DFT results

With MACE-MPA-0 (machine-learned potential), we obtain for tetragonal Ti4TaC5 [I4/mmm, No. 139] an elastic constant C44 of 189.3 GPa, a νH of 0.205, a vL (polycrystal) of 9.133 km s⁻¹, an isotropic aggregate VS of 5.565 km s⁻¹ and a Debye temperature from elastic constants of 838.8 K.

Calculations on hexagonal MgAgP [P-62m, No. 189] with PET-OMat-S (machine-learned potential) yield an elastic constant C44 of 12.14 GPa.

Calculations on trigonal InScN2 [P3m1, No. 156] with PET-MAD-S 1.6 (machine-learned potential) yield an elastic constant C44 of 53.79 GPa.

With MACE-MPA-0 (machine-learned potential), we obtain for tetragonal EuZrO2S [P4/mmm, No. 123] an elastic constant C44 of 23.27 GPa, a νH of 0.265, a vL (polycrystal) of 5.059 km s⁻¹, an isotropic aggregate VS of 2.859 km s⁻¹ and a Debye temperature from elastic constants of 361.1 K.

With SevenNet-l3i5 (machine-learned potential), we obtain for rhombohedral Li2PbTeO6 [R3, No. 146] an elastic constant C44 of 64.89 GPa, a νH of 0.244, a vL (polycrystal) of 5.263 km s⁻¹, an isotropic aggregate VS of 3.061 km s⁻¹ and a Debye temperature from elastic constants of 448.8 K.

Calculations on rhombohedral Ag2Ni3 [R-3m, No. 166] with MACE-MPA-0 (machine-learned potential) yield an elastic constant C44 of 30.86 GPa, a νH of 0.349, a vL (polycrystal) of 4.553 km s⁻¹, an isotropic aggregate VS of 2.192 km s⁻¹ and a Debye temperature from elastic constants of 305.7 K.

With PET-MAD-S 1.6 (machine-learned potential), we obtain for tetragonal GaAl2Sb3 [I-4m2, No. 119] an elastic constant C44 of 35.17 GPa.

With PET-MAD-S 1.6 (machine-learned potential), we obtain for tetragonal Cd5S2Se2Te [I4mm, No. 107] an elastic constant C44 of 26.00 GPa, a νH of 0.301, a vL (polycrystal) of 3.759 km s⁻¹, an isotropic aggregate VS of 2.007 km s⁻¹ and a Debye temperature from elastic constants of 234.1 K.

Calculations on rhombohedral Hf2TiN2 [R3m, No. 160] with SevenNet-0 (machine-learned potential) yield an elastic constant C44 of 27.93 GPa, a νH of 0.370, a vL (polycrystal) of 4.663 km s⁻¹, an isotropic aggregate VS of 2.121 km s⁻¹ and a Debye temperature from elastic constants of 300.7 K.

Calculations on rhombohedral Al3Ga3WO12 [R3, No. 146] with PET-OMAD-S (machine-learned potential) yield an elastic constant C44 of 125.4 GPa, a νH of 0.300, a vL (polycrystal) of 7.516 km s⁻¹, an isotropic aggregate VS of 4.015 km s⁻¹ and a Debye temperature from elastic constants of 629.5 K.

Calculations on ω-Ta [P6/mmm] with r2SCAN meta-GGA yield an elastic constant C44 of -4.40 GPa.

Calculations on tetragonal Ge2SeTe [P4/mmm, No. 123] (under 1.5 GPa) with GGA-PBEsol yield an elastic constant C44 of 26.72 GPa, a νH of 0.217, a vL (polycrystal) of 4.500 km s⁻¹, an isotropic aggregate VS of 2.705 km s⁻¹ and a Debye temperature from elastic constants of 312.4 K.

Calculations on rhombohedral Si5C3Ge2 [R3m, No. 160] with PET-OMAD-S (machine-learned potential) yield an elastic constant C44 of 66.79 GPa.

Experiment gives Cu (Fm-3m) a C44 of 75.4 GPa (at room temperature, by averaging published measurements, on single crystals), a Poisson's ratio of 0.35 (annealed), a longitudinal speed of sound of 4.6 km/s (plate (bulk) velocity), a transverse speed of sound of 2320 m/s (A1 (fcc)) and a Debye temperature of 315 K (fcc, mean value). Calculations on Cu [Fm-3m] with DFT-LDA yield an elastic constant C44 of 99.61 GPa, a νH of 0.361, a vL (polycrystal) of 5.308 km s⁻¹, an isotropic aggregate VS of 2.474 km s⁻¹ and a Debye temperature from elastic constants of 375.5 K.

With PET-OMat-S (machine-learned potential), we obtain for hexagonal RbGe2AsBr2 [P-6m2, No. 187] an elastic constant C44 of 15.34 GPa, a νH of 0.308, a vL (polycrystal) of 3.297 km s⁻¹, an isotropic aggregate VS of 1.738 km s⁻¹ and a Debye temperature from elastic constants of 187.5 K.

With MACE-MPA-0 (machine-learned potential), we obtain for MgCdZnS3 [P3m1] an elastic constant C44 of 27.96 GPa, a νH of 0.363, a vL (polycrystal) of 4.729 km s⁻¹, an isotropic aggregate VS of 2.191 km s⁻¹ and a Debye temperature from elastic constants of 278.2 K.